In2GaPAs2 (Immm), at 1 GPa
functional: PET-OMat-S (machine-learned potential)
V/N: 21.3 A^3/atom

Zn2SSe (P-4m2), +1.2% uniaxial strain along [001]
functional: PBEsol+U
V/N: 20.9 A^3/atom

β-Si3N4 (P63/m)
functional: GGA-PBEsol
V/N: 10.6 A^3/atom
measured: volume = 10.40 Å³/atom (295 K, diffraction)

Hf3ZrO8 (hafnium zirconium oxide) (Pmm2), +2% uniaxial strain along [010]
functional: SevenNet-l3i5 (machine-learned potential)
V/N: 11.5 A^3/atom

MgZn3O4 (magnesium zinc oxide) (P3m1), +2.4% biaxial strain in the (0001) plane
functional: GGA-PBE
V/N: 12.6 A^3/atom

PdAu (Imma)
functional: GGA-PBEsol
V/N: 15.9 A^3/atom

In-La-Tl-Ga compound In3La3TlGa2 (P-6)
functional: GGA-PBE
V/N: 27.4 A^3/atom

In2Ga3AlN6 (indium gallium aluminum nitride) (Cm), +1.5% biaxial strain in the (001) plane
functional: GGA-PBEsol
V/N: 12.7 A^3/atom

Ba2TiSnO6 (Pmm2), +2.4% biaxial strain in the (100) plane
functional: GGA-PBE
V/N: 14.5 A^3/atom

MgSnSeTe (P-6m2), at 1.5 GPa
functional: rev-vdW-DF2
V/N: 34.1 A^3/atom

In4PAs3 (Pm)
functional: TPSS
V/N: 28.5 A^3/atom

Zn-Al compound ZnAl2 (P-3m1)
functional: PET-OMat-S (machine-learned potential)
V/N: 16.1 A^3/atom

zinc-blende CdS (F-43m), at 2 GPa
functional: r2SCAN+D3(BJ)
V/N: 24.2 A^3/atom
measured: CdS (F-43m) at ambient pressure: volume = 24.81 Å³/atom (diffraction)

La-Zn compound LaZn2 (Imma), at 2 GPa
functional: SevenNet-l3i5 (machine-learned potential)
V/N: 21.7 A^3/atom
measured: LaZn2 (Imma) at ambient pressure: volume = 23.00 Å³/atom (diffraction)

Li8SnO6 (lithium tin oxide) (R-3)
functional: GGA-PBEsol
V/N: 8.8 A^3/atom
measured: volume = 8.77 Å³/atom (diffraction)

InGa2PBi2 (I-4m2), +1.5% biaxial strain in the (001) plane
functional: GGA-PBEsol
V/N: 29.6 A^3/atom

Re2Cr (P-3m1), -1.2% biaxial strain in the (10-10) plane
functional: GGA-PBE
V/N: 13.9 A^3/atom

zinc-blende BP (F-43m), +2.25% biaxial strain in the (001) plane
functional: r2SCAN+D3(BJ)-ATM
V/N: 12.0 A^3/atom
measured: unstrained BP (F-43m): volume = 11.68 Å³/atom (diffraction)

HfGeSi2O8 (I-4m2)
functional: SevenNet-0 (machine-learned potential)
V/N: 10.4 A^3/atom

SrBaHf2O6 (strontium barium hafnium oxide) (P4/mmm)
functional: GGA-PBE
V/N: 14.7 A^3/atom

MgRuSn4 (I4/mcm), -2.4% biaxial strain in the (001) plane
functional: PET-OMat-S (machine-learned potential)
V/N: 21.7 A^3/atom
measured: unstrained MgRuSn4 (I4/mcm): volume = 21.21 Å³/atom (diffraction)

rutile GeO2 (P42/mnm)
functional: GGA-PBE
V/N: 9.9 A^3/atom
measured: volume = 9.22 Å³/atom (diffraction)

NiCu4 (C2/m), -1.5% biaxial strain in the (001) plane
functional: GGA-PBE
V/N: 11.6 A^3/atom

zinc-blende SiGe
functional: GFN1-xTB (tight binding)
V/N: 23.1 A^3/atom